Computed values

[MACE-MPA-0 (machine-learned potential)] SrCaSi4O10 [P1] (remark: doubtful): formation energy = -2.98 eV per atom
[r2SCAN] α-Cs2CdI4 [P21/m]: volume = 50.6 Å³ per atom; vs experiment: volume 48.66 Å³/atom (295 K, diffraction)
[PET-OMat-S (machine-learned potential)] Nb1 S9 Te1 W4 [R3m] (remark: doubtful: it includes the strain energy of another functional's geometry): formation energy = -0.74 eV per atom
[r2SCAN+rVV10] C26H18N4Ni [Cmc21], at 2 GPa: longest distance from N to its first shell of neighbours = 1.395 Å, change in volume = -9.049 %
[r2SCAN] Pb2 Zr1 [Fddd]: density of states within about 0.4 eV of the Fermi level = 0.585 states/eV per atom
[LDA] Ag1 Au1 Ta6 [Pm-3] (remark: doubtful: it includes the strain energy of another functional's geometry): formation energy = 0.08 eV per atom
[rev-vdW-DF2] S1 Se1 V1 [Cm], no spin: volume = 18.1 Å³ per atom
[PBEsol] Fe2 Hf1 O1 [Cmmm], spins parallel: theoretical band gap = 0.00 eV
[LAK] Au1 Mo3 [Pm-3n]: formation energy = 0.24 eV per atom
[LAK] Al4 O12 Ti2 Zr1 [R-3] (remark: doubtful): hole mass (harmonic mean over directions) = 1.713 m_e
[r2SCAN+D3(BJ)] scandium oxychloride [C2/m]: mean distance from the Cl site to its first shell of neighbours = 3.334 Å
[rigid-ion Morse (force field)] magnesium orthogermanate [I4/mmm]: lowest optical phonon at the zone centre (negative if imaginary) = -148.2 cm⁻¹